Relaxed structures from a DFT study of interstitial Fe in MoSe2 (P63/mmc)

They can include metastable forms and reference structures, such as a clean host or a free molecule. Learned potentials proposed many of the starting structures, and made any amorphous part.

A periodic cell (FeMo18Se36, charge +1, net moment 3 μB), relaxed in DD-RSH-CAM with forces of up to 0.13 eV/Å left:
55
Lattice="9.916 0 0 4.958 8.5875 0 0 0 13.0926" pbc="T T T"
Fe 3.315 1.86 0.46
Se 5.103 0.846 1.749
Se 1.52 0.862 1.741
Se 8.271 0.924 1.735
Se 6.625 3.79 1.732
Se 9.894 3.793 1.725
Se 3.296 3.912 1.735
Se 4.962 6.638 1.735
Se 8.263 6.638 1.723
Se 11.566 6.636 1.736
Mo 3.341 1.842 3.31
Mo 6.644 1.893 3.387
Mo 9.861 1.913 3.394
Mo 4.985 4.736 3.377
Mo 8.258 4.742 3.366
Mo 11.512 4.74 3.384
Mo 6.614 7.56 3.377
Mo 9.91 7.562 3.381
Mo 13.216 7.593 3.367
Se 1.672 0.942 4.971
Se 4.96 0.919 4.991
Se 8.263 0.911 5.027
Se 3.295 3.749 4.97
Se 6.621 3.795 5.019
Se 9.893 3.8 5.027
Se 4.956 6.641 5.011
Se 8.26 6.64 5.019
Se 11.569 6.64 5.015
Se 3.305 1.909 8.097
Se 6.635 1.915 8.093
Se 9.893 1.911 8.095
Se 4.975 4.786 8.093
Se 8.264 4.773 8.127
Se 11.553 4.785 8.092
Se 6.602 7.614 8.092
Se 9.923 7.61 8.09
Se 13.22 7.632 8.126
Mo 1.609 0.931 9.707
Mo 5.011 0.927 9.704
Mo 6.606 3.816 9.749
Mo 9.93 3.814 9.748
Mo 3.308 3.877 9.708
Mo 8.267 6.697 9.747
Mo 8.266 0.964 9.753
Mo 4.968 6.678 9.752
Mo 11.562 6.676 9.751
Se 3.308 1.907 11.189
Se 6.605 1.902 11.383
Se 9.918 1.902 11.383
Se 4.952 4.772 11.384
Se 8.264 4.773 11.38
Se 11.571 4.772 11.386
Se 6.605 7.638 11.383
Se 9.919 7.636 11.386
Se 13.218 7.63 11.387

A periodic cell (FeMo18Se36, net moment 2 μB), relaxed in DD-RSH-CAM:
55
Lattice="9.916 0 0 4.958 8.5875 0 0 0 13.0926" pbc="T T T"
Fe 3.259 1.887 0.49
Se 1.484 0.86 1.68
Se 5.083 0.913 1.705
Se 8.256 0.963 1.713
Se 6.628 3.826 1.705
Se 9.909 3.825 1.697
Se 3.332 3.947 1.707
Se 4.961 6.67 1.713
Se 8.267 6.669 1.696
Se 11.567 6.68 1.707
Mo 3.279 1.891 3.3
Mo 8.268 4.772 3.34
Mo 11.537 4.779 3.345
Mo 9.907 7.6 3.346
Mo 13.215 7.628 3.344
Mo 6.647 1.946 3.367
Mo 9.873 1.935 3.359
Mo 5.009 4.784 3.366
Mo 6.613 7.584 3.356
Se 1.657 0.957 4.964
Se 4.943 0.968 4.954
Se 8.263 0.95 5.001
Se 3.31 3.797 4.951
Se 6.635 3.832 5.004
Se 9.915 3.832 4.991
Se 4.959 6.684 4.998
Se 8.274 6.674 4.99
Se 11.565 6.676 4.982
Se 3.307 1.908 8.115
Se 6.63 1.915 8.107
Se 9.892 1.915 8.106
Se 4.974 4.781 8.109
Se 8.268 4.773 8.144
Se 11.553 4.785 8.111
Se 6.604 7.608 8.105
Se 9.924 7.612 8.112
Se 13.22 7.632 8.14
Mo 1.607 0.928 9.715
Mo 5.012 0.931 9.727
Mo 3.311 3.874 9.728
Mo 8.264 0.965 9.767
Mo 6.611 3.815 9.766
Mo 9.931 3.812 9.766
Mo 4.968 6.676 9.766
Mo 8.267 6.696 9.765
Mo 11.566 6.678 9.768
Se 3.305 1.906 11.236
Se 6.605 1.903 11.405
Se 9.924 1.896 11.402
Se 4.954 4.768 11.402
Se 8.266 4.772 11.4
Se 11.574 4.773 11.405
Se 6.606 7.645 11.4
Se 9.923 7.636 11.405
Se 13.221 7.632 11.405

A periodic cell (FeMo18Se36, charge -1, net moment 1 μB), relaxed in DD-RSH-CAM with forces of up to 0.17 eV/Å left:
55
Lattice="9.916 0 0 4.958 8.5875 0 0 0 13.0926" pbc="T T T"
Fe 3.289 1.844 0.464
Se 1.447 0.878 1.645
Se 5.13 0.884 1.695
Se 8.264 0.963 1.724
Se 6.62 3.837 1.727
Se 9.901 3.837 1.717
Se 4.953 6.696 1.692
Se 8.262 6.689 1.717
Se 11.581 6.669 1.721
Se 3.333 3.893 1.754
Mo 3.294 1.758 3.306
Mo 6.653 1.927 3.371
Mo 9.858 1.941 3.377
Mo 8.259 4.787 3.354
Mo 11.523 4.781 3.368
Mo 5.01 4.861 3.374
Mo 6.589 7.633 3.352
Mo 9.926 7.611 3.359
Mo 13.224 7.634 3.356
Se 3.325 3.747 4.92
Se 1.632 0.971 4.985
Se 4.974 0.953 4.979
Se 8.259 0.952 5.019
Se 6.626 3.829 5.007
Se 9.903 3.841 5.005
Se 4.963 6.719 5.03
Se 8.257 6.696 4.987
Se 11.577 6.676 4.999
Se 3.348 1.933 8.138
Se 6.632 1.921 8.112
Se 9.904 1.906 8.106
Se 4.977 4.786 8.112
Se 8.269 4.776 8.124
Se 11.518 4.792 8.071
Se 6.603 7.626 8.105
Se 9.912 7.571 8.069
Se 13.205 7.625 8.137
Mo 5.042 0.83 9.719
Mo 1.629 0.942 9.719
Mo 3.244 3.953 9.725
Mo 8.27 0.961 9.758
Mo 6.635 3.836 9.758
Mo 9.93 3.818 9.755
Mo 4.965 6.685 9.758
Mo 8.271 6.694 9.756
Mo 11.527 6.653 9.758
Se 3.368 1.943 11.188
Se 6.614 1.906 11.385
Se 9.928 1.895 11.387
Se 4.96 4.78 11.39
Se 8.27 4.776 11.397
Se 11.535 4.78 11.427
Se 9.91 7.596 11.426
Se 13.205 7.624 11.384
Se 6.605 7.651 11.388

A periodic cell (FeMo18Se36, charge -2), relaxed in DD-RSH-CAM:
55
Lattice="9.916 0 0 4.958 8.5875 0 0 0 13.0926" pbc="T T T"
Fe 3.293 1.924 0.585
Se 1.561 0.907 1.569
Se 5.041 0.905 1.589
Se 9.916 3.815 1.645
Se 3.302 3.933 1.578
Se 8.262 6.669 1.646
Se 8.254 0.961 1.673
Se 6.612 3.812 1.653
Se 4.967 6.671 1.665
Se 11.564 6.679 1.669
Mo 3.317 1.94 3.269
Mo 6.612 1.925 3.312
Mo 9.903 1.921 3.299
Mo 4.975 4.769 3.308
Mo 8.261 4.763 3.291
Mo 11.545 4.765 3.307
Mo 6.623 7.61 3.302
Mo 9.892 7.602 3.308
Mo 13.221 7.625 3.293
Se 8.265 0.949 4.939
Se 1.69 0.974 4.906
Se 4.934 0.956 4.918
Se 3.303 3.813 4.923
Se 6.62 3.82 4.943
Se 9.911 3.811 4.94
Se 4.967 6.683 4.939
Se 8.257 6.669 4.938
Se 11.564 6.677 4.931
Se 3.302 1.909 8.174
Se 6.621 1.91 8.155
Se 9.905 1.911 8.155
Se 4.972 4.775 8.157
Se 8.269 4.77 8.187
Se 11.557 4.771 8.156
Se 6.607 7.62 8.154
Se 9.924 7.624 8.162
Se 13.218 7.63 8.178
Mo 1.62 0.937 9.782
Mo 4.993 0.948 9.789
Mo 8.264 0.964 9.809
Mo 6.61 3.806 9.808
Mo 9.935 3.804 9.814
Mo 3.307 3.853 9.793
Mo 4.969 6.681 9.809
Mo 8.264 6.698 9.809
Mo 11.564 6.669 9.803
Se 3.3 1.919 11.407
Se 4.953 4.766 11.45
Se 8.265 4.77 11.443
Se 9.925 7.64 11.446
Se 13.215 7.63 11.444
Se 6.6 1.904 11.46
Se 9.927 1.896 11.46
Se 11.579 4.768 11.458
Se 6.608 7.644 11.453

A periodic cell (FeMo18Se36, charge -2), relaxed in DD-RSH-CAM with forces of up to 0.12 eV/Å left:
55
Lattice="9.916 0 0 4.958 8.5875 0 0 0 13.0926" pbc="T T T"
Fe 3.28 1.901 0.496
Se 5.099 0.852 1.667
Se 8.268 0.951 1.711
Se 6.619 3.82 1.724
Se 9.902 3.859 1.67
Se 3.288 4.006 1.656
Se 8.296 6.644 1.673
Se 4.955 6.689 1.717
Se 11.558 6.676 1.702
Se 1.527 0.879 1.777
Mo 3.379 1.956 3.307
Mo 4.958 4.78 3.348
Mo 8.287 4.781 3.346
Mo 13.183 7.615 3.345
Mo 6.624 1.903 3.35
Mo 9.817 2.038 3.362
Mo 11.518 4.794 3.358
Mo 6.68 7.478 3.368
Mo 9.908 7.574 3.361
Se 1.665 0.961 4.899
Se 4.944 0.946 4.969
Se 8.253 0.943 4.998
Se 3.29 3.816 4.969
Se 6.614 3.817 4.97
Se 9.907 3.864 5.031
Se 8.304 6.641 5.034
Se 4.939 6.674 4.991
Se 11.564 6.676 5.003
Se 3.272 1.926 8.143
Se 6.626 1.905 8.111
Se 9.909 1.919 8.121
Se 5.003 4.782 8.085
Se 8.258 4.773 8.134
Se 11.548 4.798 8.115
Se 6.607 7.574 8.068
Se 9.914 7.621 8.112
Se 13.234 7.632 8.142
Mo 1.6 0.823 9.727
Mo 4.993 0.933 9.729
Mo 3.354 3.943 9.731
Mo 8.268 0.962 9.765
Mo 6.612 3.813 9.764
Mo 9.911 3.845 9.764
Mo 4.996 6.658 9.764
Mo 8.251 6.69 9.761
Mo 11.566 6.691 9.764
Se 3.261 1.932 11.213
Se 6.605 1.893 11.396
Se 9.927 1.905 11.389
Se 4.982 4.771 11.426
Se 8.258 4.774 11.401
Se 11.565 4.792 11.397
Se 6.61 7.598 11.438
Se 9.911 7.643 11.397
Se 13.235 7.63 11.393

A periodic cell (FeMo18Se36, net moment 4 μB), relaxed in DD-RSH-CAM:
55
Lattice="9.916 0 0 4.958 8.5875 0 0 0 13.0926" pbc="T T T"
Se 1.679 0.96 1.724
Se 4.962 0.97 1.687
Se 8.247 0.966 1.709
Se 3.321 3.82 1.689
Se 6.596 3.817 1.7
Se 9.914 3.823 1.69
Se 4.965 6.672 1.716
Se 8.262 6.679 1.696
Se 11.558 6.68 1.698
Mo 3.332 1.925 3.349
Mo 9.915 1.917 3.338
Mo 8.255 4.764 3.33
Mo 11.572 4.752 3.326
Mo 13.213 7.631 3.343
Mo 9.9 7.652 3.331
Mo 6.589 1.92 3.356
Mo 4.954 4.763 3.357
Mo 6.618 7.631 3.353
Se 1.66 0.968 4.978
Se 4.961 0.959 4.987
Se 8.263 0.962 4.978
Se 3.312 3.825 4.986
Se 6.603 3.822 4.984
Se 9.916 3.824 4.964
Se 4.959 6.687 4.986
Se 8.274 6.673 4.974
Se 11.555 6.674 4.962
Se 3.319 1.914 8.124
Se 6.599 1.915 8.111
Se 9.915 1.901 8.1
Se 4.958 4.764 8.122
Se 8.27 4.766 8.103
Se 11.562 4.762 8.1
Se 6.61 7.625 8.108
Se 9.912 7.628 8.099
Se 13.213 7.62 8.109
Mo 1.66 0.956 9.744
Mo 8.256 0.957 9.733
Mo 9.919 3.824 9.729
Mo 4.959 6.671 9.748
Mo 8.284 6.668 9.73
Mo 11.541 6.662 9.737
Mo 4.974 0.936 9.755
Mo 3.301 3.836 9.76
Mo 6.618 3.823 9.756
Se 3.316 1.907 11.388
Se 6.611 1.908 11.39
Se 9.909 1.915 11.371
Se 4.96 4.764 11.397
Se 8.278 4.771 11.386
Se 11.552 4.768 11.397
Se 6.627 7.622 11.378
Se 9.911 7.617 11.399
Se 13.194 7.627 11.361
Fe 14.871 8.585 13.089

A periodic cell (FeMo18Se36, charge -1, net moment 1 μB), relaxed in HSE06 with forces of up to 0.27 eV/Å left:
55
Lattice="9.916 0 0 4.958 8.5875 0 0 0 13.0926" pbc="T T T"
Fe 3.236 1.864 0.469
Se 1.53 0.9 1.697
Se 5.044 0.915 1.702
Se 8.257 0.956 1.691
Se 6.637 3.829 1.69
Se 9.924 3.818 1.692
Se 3.329 3.907 1.692
Se 4.953 6.692 1.666
Se 8.264 6.681 1.69
Se 11.574 6.673 1.696
Mo 3.245 1.852 3.289
Mo 6.647 1.936 3.339
Mo 9.87 1.916 3.347
Mo 5.02 4.834 3.335
Mo 8.273 4.777 3.324
Mo 11.554 4.773 3.333
Mo 6.59 7.605 3.336
Mo 9.909 7.602 3.333
Mo 13.224 7.627 3.327
Se 4.944 0.97 4.936
Se 3.337 3.789 4.917
Se 8.252 0.944 4.984
Se 1.637 0.952 4.958
Se 6.635 3.829 4.974
Se 9.924 3.827 4.973
Se 4.951 6.694 4.995
Se 8.264 6.68 4.97
Se 11.577 6.675 4.968
Se 6.63 1.92 8.137
Se 9.911 1.91 8.133
Se 4.973 4.785 8.141
Se 8.263 4.772 8.141
Se 11.527 4.787 8.107
Se 6.61 7.629 8.134
Se 9.914 7.578 8.1
Se 3.347 1.931 8.162
Se 13.209 7.628 8.154
Mo 5.033 0.843 9.747
Mo 1.64 0.948 9.747
Mo 8.271 0.957 9.779
Mo 6.635 3.836 9.779
Mo 9.918 3.823 9.779
Mo 3.254 3.931 9.754
Mo 4.962 6.691 9.779
Mo 8.272 6.68 9.778
Mo 11.54 6.661 9.779
Se 3.359 1.926 11.267
Se 6.613 1.906 11.401
Se 9.929 1.9 11.405
Se 4.958 4.78 11.405
Se 8.264 4.772 11.424
Se 11.54 4.78 11.44
Se 9.914 7.6 11.441
Se 13.208 7.628 11.41
Se 6.611 7.651 11.406

A periodic cell (FeMo18Se36, charge -2), relaxed in HSE06 with forces of up to 0.22 eV/Å left:
55
Lattice="9.916 0 0 4.958 8.5875 0 0 0 13.0926" pbc="T T T"
Fe 3.296 1.846 0.482
Se 1.519 0.892 1.736
Se 5.066 0.9 1.682
Se 8.264 0.952 1.692
Se 6.623 3.827 1.702
Se 3.302 3.897 1.696
Se 9.897 3.868 1.658
Se 4.963 6.675 1.72
Se 8.299 6.678 1.667
Se 11.568 6.677 1.688
Mo 3.361 1.855 3.295
Mo 6.634 1.915 3.337
Mo 9.807 2.04 3.345
Mo 4.975 4.761 3.34
Mo 8.283 4.797 3.329
Mo 11.503 4.791 3.336
Mo 6.681 7.536 3.347
Mo 9.927 7.609 3.34
Mo 13.188 7.621 3.33
Se 1.626 0.97 4.906
Se 3.282 3.776 4.928
Se 8.257 0.942 4.981
Se 4.967 0.957 4.962
Se 6.624 3.826 4.969
Se 9.899 3.872 5.008
Se 4.95 6.676 4.961
Se 8.299 6.673 5.006
Se 11.571 6.676 4.983
Se 6.622 1.907 8.128
Se 9.918 1.918 8.14
Se 4.998 4.782 8.099
Se 8.261 4.772 8.145
Se 11.551 4.799 8.126
Se 6.608 7.575 8.083
Se 9.91 7.628 8.131
Se 3.268 1.928 8.161
Se 13.235 7.634 8.151
Mo 1.612 0.82 9.747
Mo 4.98 0.943 9.747
Mo 3.349 3.935 9.745
Mo 8.268 0.961 9.775
Mo 6.612 3.817 9.775
Mo 9.915 3.85 9.775
Mo 4.993 6.66 9.774
Mo 8.249 6.686 9.775
Mo 11.568 6.694 9.772
Se 3.262 1.938 11.269
Se 6.603 1.897 11.405
Se 9.932 1.907 11.395
Se 4.978 4.771 11.432
Se 8.261 4.773 11.411
Se 11.568 4.792 11.406
Se 9.91 7.646 11.404
Se 13.234 7.631 11.401
Se 6.609 7.594 11.452

A periodic cell (FeMo18Se36, charge +1, net moment 3 μB), relaxed in HSE06 with forces of up to 0.13 eV/Å left:
55
Lattice="9.916 0 0 4.958 8.5875 0 0 0 13.0926" pbc="T T T"
Se 4.953 0.963 1.703
Se 8.274 0.962 1.704
Se 3.311 3.809 1.703
Se 6.615 3.82 1.698
Se 9.916 3.809 1.702
Se 4.97 6.684 1.704
Se 8.257 6.682 1.702
Se 11.57 6.679 1.701
Se 1.653 0.955 1.855
Mo 6.605 1.898 3.331
Mo 4.947 4.771 3.331
Mo 8.266 4.771 3.333
Mo 11.563 4.757 3.335
Mo 9.902 7.634 3.334
Mo 13.22 7.632 3.334
Mo 3.332 1.923 3.375
Mo 9.874 1.927 3.378
Mo 6.606 7.587 3.377
Se 4.98 0.949 4.984
Se 8.244 0.947 4.986
Se 1.654 0.954 4.991
Se 3.313 3.837 4.985
Se 6.613 3.818 4.958
Se 9.914 3.839 4.988
Se 4.942 6.666 4.986
Se 8.282 6.666 4.987
Se 11.569 6.678 4.958
Se 3.275 1.891 8.104
Se 6.58 1.895 8.094
Se 9.883 1.89 8.106
Se 4.93 4.753 8.095
Se 8.228 4.752 8.093
Se 11.536 4.762 8.094
Se 6.577 7.616 8.106
Se 9.892 7.61 8.093
Se 13.176 7.607 8.094
Mo 1.63 0.943 9.731
Mo 4.951 0.927 9.728
Mo 8.223 0.926 9.729
Mo 3.278 3.825 9.729
Mo 6.586 3.804 9.74
Mo 9.89 3.822 9.73
Mo 4.913 6.66 9.729
Mo 8.255 6.656 9.729
Mo 11.54 6.663 9.746
Se 3.342 1.928 11.343
Se 9.817 1.925 11.344
Se 6.576 7.542 11.345
Se 6.578 1.883 11.372
Se 4.921 4.755 11.373
Se 8.233 4.754 11.376
Se 11.534 4.753 11.379
Se 9.884 7.611 11.378
Se 13.183 7.611 11.377
Fe 1.623 0.936 12.663

A periodic cell (FeMo18Se36, charge -1, net moment 1 μB), relaxed in DD-RSH-CAM with forces of up to 0.21 eV/Å left:
55
Lattice="9.916 0 0 4.958 8.5875 0 0 0 13.0926" pbc="T T T"
Fe 3.241 1.897 0.472
Se 1.448 0.818 1.626
Se 5.063 0.934 1.734
Se 8.261 0.953 1.702
Se 6.638 3.828 1.717
Se 9.92 3.82 1.706
Se 3.34 3.972 1.709
Se 4.959 6.671 1.714
Se 8.272 6.668 1.709
Se 11.567 6.689 1.712
Mo 3.193 1.909 3.309
Mo 8.279 4.767 3.349
Mo 11.547 4.787 3.35
Mo 13.218 7.629 3.35
Mo 6.693 1.936 3.372
Mo 9.891 1.909 3.351
Mo 5.02 4.8 3.373
Mo 6.605 7.579 3.364
Mo 9.91 7.597 3.357
Se 4.926 0.997 4.932
Se 1.64 0.934 4.987
Se 8.283 0.945 5.017
Se 3.32 3.81 4.96
Se 6.639 3.832 5.009
Se 9.928 3.817 4.986
Se 4.958 6.684 5.012
Se 8.28 6.671 4.995
Se 11.567 6.682 4.992
Se 3.343 1.929 8.139
Se 6.634 1.921 8.117
Se 9.904 1.906 8.114
Se 4.985 4.788 8.115
Se 8.268 4.772 8.129
Se 11.521 4.794 8.082
Se 6.606 7.623 8.112
Se 9.916 7.576 8.079
Se 13.207 7.624 8.141
Mo 5.04 0.836 9.723
Mo 1.624 0.936 9.726
Mo 3.255 3.949 9.723
Mo 8.27 0.955 9.763
Mo 6.636 3.836 9.763
Mo 9.925 3.818 9.762
Mo 4.965 6.686 9.762
Mo 8.271 6.685 9.761
Mo 11.536 6.66 9.765
Se 3.354 1.936 11.196
Se 6.614 1.904 11.388
Se 9.924 1.895 11.394
Se 4.96 4.78 11.39
Se 8.268 4.772 11.406
Se 11.544 4.779 11.425
Se 6.607 7.645 11.392
Se 9.912 7.602 11.428
Se 13.208 7.624 11.395

A periodic cell (FeMo18Se36, charge -2), relaxed in DD-RSH-CAM with forces of up to 0.10 eV/Å left:
55
Lattice="9.916 0 0 4.958 8.5875 0 0 0 13.0926" pbc="T T T"
Fe 3.353 1.874 0.432
Se 1.552 0.897 1.73
Se 5.112 0.851 1.745
Se 8.253 0.963 1.736
Se 9.9 3.821 1.714
Se 6.617 3.865 1.661
Se 3.309 3.96 1.718
Se 4.967 6.684 1.7
Se 8.236 6.654 1.679
Se 11.568 6.665 1.72
Mo 3.305 1.954 3.302
Mo 8.236 4.777 3.346
Mo 13.236 7.594 3.348
Mo 9.89 1.936 3.364
Mo 6.637 2.051 3.358
Mo 5.006 4.797 3.353
Mo 11.535 4.773 3.362
Mo 9.853 7.492 3.368
Mo 6.612 7.567 3.362
Se 4.959 0.939 4.924
Se 8.243 0.948 4.979
Se 1.686 0.961 4.951
Se 3.319 3.818 4.963
Se 9.898 3.821 4.996
Se 6.615 3.866 5.04
Se 8.229 6.649 5.03
Se 4.957 6.678 5.007
Se 11.579 6.667 4.997
Se 6.649 1.937 8.091
Se 9.865 1.927 8.073
Se 4.976 4.781 8.126
Se 8.266 4.77 8.128
Se 11.517 4.785 8.085
Se 6.62 7.632 8.128
Se 9.922 7.568 8.084
Se 13.216 7.632 8.146
Se 3.336 1.898 8.154
Mo 5.117 0.849 9.719
Mo 1.526 0.989 9.722
Mo 3.239 3.933 9.722
Mo 8.267 0.98 9.763
Mo 6.644 3.824 9.765
Mo 9.906 3.809 9.764
Mo 4.965 6.687 9.762
Mo 8.294 6.66 9.763
Mo 11.546 6.656 9.761
Se 3.344 1.894 11.175
Se 6.623 1.918 11.415
Se 9.892 1.915 11.431
Se 4.949 4.772 11.379
Se 8.267 4.769 11.41
Se 11.54 4.772 11.42
Se 9.925 7.596 11.422
Se 13.214 7.631 11.386
Se 6.614 7.657 11.377

A periodic cell (FeMo18Se36, charge +1, atomic moments summing to 2.8 μB), relaxed in r2SCAN+rVV10 with forces of up to 0.15 eV/Å left:
55
Lattice="9.916 0 0 4.958 8.5875 0 0 0 13.0926" pbc="T T T"
Se 4.956 0.963 1.661
Se 8.272 0.962 1.662
Se 3.312 3.811 1.661
Se 6.615 3.82 1.655
Se 9.916 3.812 1.659
Se 4.968 6.683 1.662
Se 8.259 6.681 1.659
Se 11.571 6.68 1.658
Se 1.654 0.955 1.805
Mo 6.607 1.9 3.312
Mo 4.949 4.771 3.312
Mo 8.265 4.771 3.313
Mo 11.565 4.758 3.314
Mo 9.905 7.634 3.314
Mo 13.221 7.632 3.314
Mo 3.333 1.924 3.352
Mo 9.876 1.928 3.355
Mo 6.608 7.588 3.354
Se 8.247 0.948 4.987
Se 1.655 0.955 4.989
Se 4.977 0.95 4.985
Se 3.313 3.835 4.986
Se 6.614 3.819 4.962
Se 9.915 3.837 4.989
Se 4.944 6.668 4.987
Se 8.281 6.668 4.988
Se 11.57 6.679 4.96
Se 3.275 1.891 8.102
Se 6.579 1.894 8.095
Se 9.882 1.89 8.104
Se 4.929 4.752 8.095
Se 8.227 4.751 8.094
Se 11.536 4.759 8.093
Se 6.577 7.615 8.104
Se 9.891 7.61 8.092
Se 13.177 7.608 8.093
Mo 1.628 0.943 9.746
Mo 4.947 0.924 9.75
Mo 8.223 0.924 9.751
Mo 3.274 3.823 9.751
Mo 6.584 3.803 9.763
Mo 9.891 3.821 9.752
Mo 4.912 6.661 9.752
Mo 8.254 6.657 9.751
Mo 11.539 6.663 9.767
Se 3.34 1.926 11.394
Se 6.577 1.882 11.415
Se 9.817 1.923 11.395
Se 4.92 4.755 11.417
Se 8.232 4.754 11.42
Se 11.533 4.754 11.423
Se 6.576 7.543 11.395
Se 9.884 7.61 11.423
Se 13.182 7.61 11.422
Fe 1.623 0.936 12.629
